Computed values

| crystal | symmetry | system | theory | calculated bandgap energy [eV] | observed |
|---|---|---|---|---|---|
| stishovite (SiO₂) | #136 | (0 0 1) surface, film thickness 4.0 Å | r2SCAN+D3(BJ) | 2.9 | bulk SiO2 (P42/mnm): optical gap = 8.75 eV (single crystal, 290 K, optical absorption threshold) |
| Sn₅CGe₄ | #44 | - | PBE | 0.0 | - |
| pyrite-type ZnSe2 | Pa-3 | (110) surface, 8.8 Å film | PBEsol | 0.9 | - |
| Mo₂Nb | - | (10-10) surface slab, ~12 Å slab cut parallel to {211} of the cubic parent structure, with Re occupying the outermost Mo sites | r2SCAN | 0.0 | - |
| ZnMg₃O₄ | #123 | - | HSEsol | 4.4 | - |
| lonsdaleite (C) | P63/mmc | (0001) surface, 8.3 Å film, hydrogen-capped | PBE+D3(BJ) | 2.5 | bulk C (diamond, Fd-3m): band gap = 5.5 eV (298 K) |
| MgGeAs2 | Pna21 | (010) surface, 4.2 Å film | PBE+D3(BJ) | 1.3 | - |
| SnP | - | (100) surface slab, thickness ≈ 12 Å, In substituted for the outermost Sn | PBEsol | 0.0 | - |